Simulation summary

Task: estimate the PET-OMAD-S (machine-learned potential) result for MgZn3O4 (space group P-43m).
Answer: volume 11.8 Å³ per atom

As measured, unstrained InS (Pnnm) has a volume of 23.29 Å³/atom (diffraction).
Q: What does MACE-MPA-0 (machine-learned potential) give for InS (space group Pnnm) (+1% biaxial strain in the (001) plane)?
A: The volume is 25.3 Å³ per atom.

Q: What does DFT-PBEsol give for YAcRb2Te3S (space group Pm, no. 6)?
A: The volume is 36.8 Å³ per atom.

Task: estimate the Stillinger-Weber (force field) result for CdZn2SSe2 (space group Cm).
Answer: volume 23.4 Å³ per atom

Task: estimate the optB88-vdW result for Mg2Cd3Se5 (space group R-3m).
Answer: volume 22.4 Å³ per atom

Task: estimate the PET-MAD-S 1.6 (machine-learned potential) result for SnPtLi2 (space group F-43m, no. 216).
Answer: volume 15.6 Å³ per atom

Experimentally, TiMgO3 (R-3) has a volume of 10.25 Å³/atom (diffraction).
Q: What does DFT-PBEsol give for TiMgO3 (space group C2/m, no. 12)?
A: The volume is 11.5 Å³ per atom.

Task: estimate the DFT (LDA) result for MgCdSTe (space group Pmm2, no. 25) (-2.25% biaxial strain in the (100) plane).
Answer: volume 27.4 Å³ per atom

Task: estimate the BEEF-vdW result for RuAsP (space group Pmn21, no. 31) (+1% biaxial strain in the (001) plane).
Answer: volume 16.3 Å³ per atom

Q: What does rSCAN give for LiAg3 (space group Pm-3m)?
A: The volume is 16.5 Å³ per atom.

Task: estimate the hybrid DFT (HSE06) result for Zn2PdZr3 (space group P4/mmm, no. 123).
Answer: volume 18.5 Å³ per atom

Q: What does r2SCAN+D3(BJ)+SOC give for SiSn (space group P63mc, no. 186) (-1.5% biaxial strain in the (0001) plane)?
A: The volume is 26.2 Å³ per atom.

When unstrained VScO4 (I41/amd) is measured, the volume is 11.72 Å³/atom (diffraction).
Q: What does r2SCAN+D3(BJ)-ATM give for VScO4 (space group P2/c, no. 13) (-2.4% uniaxial strain along [010])?
A: The volume is 10.0 Å³ per atom.

Measurements on unstrained MgO (Fm-3m) find a volume of 9.34 Å³/atom (diffraction).
Task: estimate the vdW-DF-cx result for MgO (+3.6% biaxial strain in the (110) plane).
Answer: volume 10.3 Å³ per atom

Task: estimate the DFT (LDA) result for Cd4Mg2S3Se3 (space group P3m1, no. 156) (+1% biaxial strain in the (0001) plane).
Answer: volume 25.6 Å³ per atom

Q: What does vdW-DF give for Sr2La2O2S3 (space group C2/m)?
A: The volume is 26.5 Å³ per atom.

Measurements on WSi2 (I4/mmm) find a volume of 13.48 Å³/atom (diffraction).
Task: estimate the MS-PBEl result for hexagonal WSi2 (space group P6422, no. 181).
Answer: volume 13.4 Å³ per atom

In experiments on InCuSe2 (I-42d), the volume is 24.29 Å³/atom (diffraction).
Task: estimate the hybrid DFT (HSE06) result for alpha-InCuSe2.
Answer: volume 24.9 Å³ per atom

Task: estimate the r2SCAN+D3(BJ) result for KFrBr2 (space group R-3m, no. 166).
Answer: volume 42.3 Å³ per atom

Task: estimate the DFT (r2SCAN) result for CdMg3S3Se (space group Cm, no. 8).
Answer: volume 24.2 Å³ per atom

Task: estimate the DFT-PBEsol result for SnCdPAs (space group I212121, no. 24).
Answer: volume 26.4 Å³ per atom

In experiments on Au (Fm-3m), the volume is 16.96 Å³/atom (diffraction).
Task: estimate the DFT-PBEsol result for Au (space group R-3m).
Answer: volume 17.0 Å³ per atom

Measurements on Bi4Se3 (R-3m) find a volume of 30.08 Å³/atom (diffraction).
Q: What does vdW-DF3-opt1 give for laitakarite (Bi4Se3) (space group R-3m, no. 166)?
A: The volume is 30.0 Å³ per atom.

Task: estimate the MS-PBEl result for AlInP2 (space group I-42d, no. 122) (+3% biaxial strain in the (001) plane).
Answer: volume 23.9 Å³ per atom